Calculated properties

tungsten tin sulfide W₂SnS₆ (P3m1), +6.75% shear strain between [1-100] and [11-20] / r2SCAN+rVV10 / calculated bandgap 0.0 eV
CsKSnN2 (P-4m2) / PBEsol / calculated bandgap 0.0 eV
tin silicide SnSi₃ (P3m1) / HSE06 / calculated bandgap 0.5 eV
zirconium titanium oxide ZrTiO₂ (P6̄) / PBE+U / calculated bandgap 0.0 eV
calcium zinc chloride CaZnCl₄, two-dimensional crystal / r2SCAN / calculated bandgap 4.7 eV
MgO (F-43m) / GW (G0W0 from PBE) / calculated bandgap 5.8 eV; vs expt.: MgO (Fm-3m): band gap 7.8 eV
Sb₄SeTe₅ (Cm) / PBE+D3(BJ) / calculated bandgap 0.0 eV
B20 RuGe (P213) / HSE06 / calculated bandgap 0.6 eV; vs expt.: band gap 0.15 eV (B20 cubic, ceramic, electrical resistivity)